DFT results

Within PBE, GaAlPSb in Pmm2 is found to have an isotropic shear modulus μ (Hill approximation) of 37.62 GPa, a Young's modulus (Voigt–Reuss–Hill average) of 93.11 GPa, a νH of 0.237, an empirically predicted hardness HV of 5.681 GPa and a speed of sound (longitudinal, polycrystalline) of 5.175 km/s.

Within PET-MAD-S 1.6 (machine-learned potential), ZrNbN2 in I41/amd is found to have a cell volume per atom of 11.5 Å^3/atom.

KBe2BO3F2 in R32, no. 155 (at 20 GPa) was studied in PBEsol, where its density ρ equals 3.495 g/cm³, its average nearest-neighbor distance ⟨dNN⟩ equals 1.552 Å, its shortest center-to-vertex distance in the F coordination polyhedron equals 1.493 Å, its longest F–neighbour distance in the first coordination sphere equals 1.493 Å and its relative volume change equals -31.41 %. Measurements on KBe2BO3F2 (R32) at ambient pressure find a density of 2.41 g/cm³ (single crystal).

Within PBE, a sheet of SnSe2 (on the lattice of WSe2) is found to have a N(E) within ~0.4 eV of EF of 0.490 states/eV per atom.

CsMnCl3 (cesium manganese chloride) in R-3m, no. 166 (+3% uniaxial strain along [1-100]) was studied in r2SCAN (remark: not the ground state), where its average electron effective mass equals 1.43 mₑ.

Within Stillinger-Weber (force field), CdZn3S4 in Pm, no. 6 (-1.6% biaxial strain in the (100) plane) is found to have a cell volume per atom of 20.6 Å^3/atom.

Within PBE, HfTiGe2 in R-3m, no. 166 (remark: without LO-TO splitting) is found to have a maximum zone-center phonon frequency (no LO-TO splitting) of 275 cm-1.

K2MgH4 in I4/mmm, no. 139 was studied in AM05, where its calculated direct band gap equals 3.775 eV.

Within PBE, ScYBiAlO6 in R3 is found to have an elastic modulus C13 of 91.29 GPa, an elastic modulus C33 of 184.6 GPa, an elastic modulus C44 of 60.46 GPa, a νH of 0.312, a speed of sound (longitudinal, polycrystalline) of 6.141 km/s and a transverse wave speed cT in a polycrystalline solid of 3.207 km/s.

Mg2TlCd in F-43m, no. 216 was studied in PET-MAD-S 1.6 (machine-learned potential), where its lowest ω_opt(Γ) (< 0 if imaginary) equals 72.08 cm-1.

Within rSCAN, an atomically thin sheet of TiS2 (titanium disulfide) is found to have a conduction band minimum below the vacuum level of 5.81 eV.

Within rev-vdW-DF2, SnZnS2 in P4mm, no. 99 (remark: doubtful) is found to have a N(E) within ~0.2 eV of EF of 0.179 states/eV per atom.

Within PBEsol, Au2SiCO in Amm2, no. 38 is found to have a heat of formation of 0.41 eV per atom.

Within r2SCAN, Co4GeSi in P-6m2 is found to have a cell volume per atom of 10.8 Å^3/atom.

CoAuIn2 in Cmmm (+1% biaxial strain in the (100) plane) was studied in PBE, where its longest Au–neighbour distance in the first coordination sphere equals 2.886 Å and its strain perpendicular to the (100) plane equals -0.767 %.

Within r2SCAN, In7AlN8 in Pm, no. 6 is found to have a cell volume per atom of 14.9 Å^3/atom.

Within PET-OMAD-S (machine-learned potential), cesium silver indium chloride double perovskite in Fm-3m, no. 225 (+3% biaxial strain in the (001) plane) is found to have a cell volume per atom of 29.0 Å^3/atom. In experiments on unstrained Cs2AgInCl6 (Fm-3m), the volume is 28.68 Å³/atom (213 K, diffraction).

ZrNb3Si2Ge2 in Pmm2 was studied in PBE, where its N(E) within ~0.2 eV of EF equals 0.543 states/eV per atom.

Ta2WCo9 in R3m, no. 160 (+1.5% uniaxial strain along [0001]) was studied in PBEsol, where its unit-cell edge length a equals 5.052 Å, its lattice constant c equals 18.70 Å, its density ρ equals 12.97 g/cm³, its average nearest-neighbor distance ⟨dNN⟩ equals 2.455 Å, its shortest center-to-vertex distance in the Ta coordination polyhedron equals 2.526 Å and its longest Ta–neighbour distance in the first coordination sphere equals 2.606 Å.

GaN (gallium nitride) in P63/mmc, no. 194 was studied in PBEsol, where its cell volume per atom equals 9.6 Å^3/atom. Measurements on GaN (P63mc) find a volume of 11.52 Å³/atom (diffraction).

NbN (niobium nitride) in P63mc, no. 186 was studied in BLYP, where its N(E) within ~0.2 eV of EF equals 0.308 states/eV per atom and its mean Fermi speed equals 3.226 10⁵ m/s.

rock-salt scandium antimonide in Fm-3m, no. 225 (+1% uniaxial strain along [001]) was studied in SevenNet-0 (machine-learned potential), where its cell volume per atom equals 26.0 Å^3/atom. Experimentally, unstrained ScSb (Fm-3m) has a volume of 25.14 Å³/atom (diffraction).

Within PBE, LiNbO3 in P4/mbm is found to have a calculated Eg of 1.77 eV. Experimentally, LiNbO3 (R3c) has a band gap of 3.97 eV (optical absorption edge).

rutile vanadium dioxide in P42/mnm, no. 136 (+1.2% biaxial strain in the (110) plane) was studied in PBEsol, where its unit-cell edge length a equals 4.555 Å, its lattice constant c equals 2.839 Å, its density ρ equals 4.676 g/cm³, its average nearest-neighbor distance ⟨dNN⟩ equals 1.915 Å, its shortest center-to-vertex distance in the O coordination polyhedron equals 1.910 Å and its longest O–neighbour distance in the first coordination sphere equals 1.950 Å. In the lab, unstrained VO2 (rutile, P42/mnm) shows a = 4.551, c = 2.851 Å (346 K). In the lab, unstrained VO2 (tetragonal, P42/mnm) shows a density of 4.65 g/cm³ (theoretical density).

Within rev-vdW-DF2, SnGeO2 in Pnma, no. 62 is found to have a unit-cell edge length a of 5.249 Å, a b of 4.439 Å, a lattice constant c of 11.37 Å, a density ρ of 5.601 g/cm³ and an average nearest-neighbor distance ⟨dNN⟩ of 1.995 Å.

NaTaSO2 in P4/mmm, no. 123 (+2% biaxial strain in the (110) plane) was studied in r2SCAN, where its cell volume per atom equals 15.7 Å^3/atom.

Within PBE, InSc2AlN4 in P3m1, no. 156 is found to have an average electron effective mass of 0.30 mₑ.

Within PBEsol, MnFe7 in Cmmm, no. 65 is found to have a longest Mn–neighbour distance in the first coordination sphere of 2.408 Å.

An atomically thin sheet of ScGe2SbS5 (+1% biaxial strain in its plane) was studied in PBEsol+SOC (remark: doubtful), where its ionization potential equals 6.47 eV.

perovskite-type LaRh3B (+1.5% uniaxial strain along [001]) was studied in revPBE, where its cell volume per atom equals 16.2 Å^3/atom. In experiments on unstrained LaRh3B (Pm-3m), the volume is 15.27 Å³/atom (diffraction).

AlBNSb in P-6m2, no. 187 was studied in PET-MAD-S 1.6+D3(BJ) (machine-learned potential), where its cell volume per atom equals 18.3 Å^3/atom.

Within PBEsol, CsCl-type ruthenium monosilicide in Pm-3m, no. 221 (+2% biaxial strain in the (001) plane, other dimensions held) is found to have an average nearest-neighbor distance ⟨dNN⟩ of 2.558 Å, a shortest center-to-vertex distance in the Si coordination polyhedron of 2.558 Å and a longest Si–neighbour distance in the first coordination sphere of 2.558 Å.